Compound	Space group	System	measured	Theory	Remark	Result
trigonal Al5GaN4AsP	P3, #143	-	-	PBE+D3	-	volume 14 A^3/atom
HfC	I4/mmm	N substituting for C, under +1% of biaxial strain in the (001) plane, 25% N	-	PBE	-	mean density of states in a window of roughly ±0.4 eV centred on E_F 0.176 states/eV per atom
Pt2Bi3Sb	R-3	(0001) surface, 7.9 Å film	-	PET-MAD-S 1.6 (machine-learned potential)	-	surface energy 0.6 J m-2
(110) tetragonal LaPtGe surface	I41md, #109	7.5 Å film	-	PBE	-	mean density of states in a window of roughly ±0.2 eV centred on E_F 0.721 states/eV per atom
hexagonal AuGaO2	P63/mmc, #194	-	-	PBEsol	-	mean density of states in a window of roughly ±0.4 eV centred on E_F 0.069 states/eV per atom
NiAs-type SnCu	-	-	volume = 19.33 Å³/atom (diffraction)	PBEsol	-	volume 18 A^3/atom
Mg3ICl5	P31m	neutral Cu interstitial, 27-atom cell, from the pure elements	-	LDA	doubtful: it includes the strain energy of another functional's geometry	ΔE_f 3.5 eV
(111) CaF2-type cobalt disilicide surface	-	15.5 Å film	CoSi2 (Fm-3m): work function = 4.62 eV (polycrystal)	PBE	-	work function Φ 5.1 eV
CuSe2	Pnnm	(100) surface, 12.4 Å film	-	PBE+D3(BJ)	doubtful: it includes the strain energy of another functional's geometry	surface energy 0.7 J m-2
(101) tetragonal ordered Cs0.5K0.5 surface	P4/mmm, #123	11.7 Å film	-	PBE	-	work function Φ 2.2 eV
hexagonal Li2MgPb	P63/mmc, #194	neutral Li-on-Pb antisite, 24-atom cell	-	r2SCAN	-	avg. 1NN radial relaxation around the defect (+ outward, − inward) 0.015 Å; largest atomic shift in the host crystal 0.090 Å
tetragonal ordered W0.875Mo0.125	P-4m2, #115	-	-	r2SCAN	-	mean density of states in a window of roughly ±0.4 eV centred on E_F 0.400 states/eV per atom